DFT results

1. Mo2CuAl5 (P4/mmm): r2SCAN, from the Fermi surface directionally averaged Drude plasma energy 1.96 eV
2. Zr3Tc2Ag (P4/mmm), (001)-oriented surface: the study of adsorption in BEEF-vdW (on RPBE's structures) Bayesian error estimate σ for the adsorption energy of oxygen (BEEF-vdW) 0.32 eV
3. NaRh4As12 (Im-3): PBEsol shear modulus of elasticity 71 GPa, Young's modulus 180 GPa
4. NaSr2Ga7 (C222): r²SCAN heat of formation -0.41 eV/atom
5. Ba2GeSe (Cmcm): HSE06 calculated bandgap energy 0.00 eV
6. CdAs2O6 (P-31m): r2SCAN+rVV10 average volume per atom 11.0 Å³/atom [lab value: volume = 10.91 Å³/atom (293 K, diffraction)]
7. Ti2MnOs (Fm-3m): r²SCAN minimum swap energy ΔE_swap over pairs of unlike atoms 0.00 eV
8. Nb2Be17 (R-3m), (21-31) surface: r²SCAN E_surf 2.82 J/m2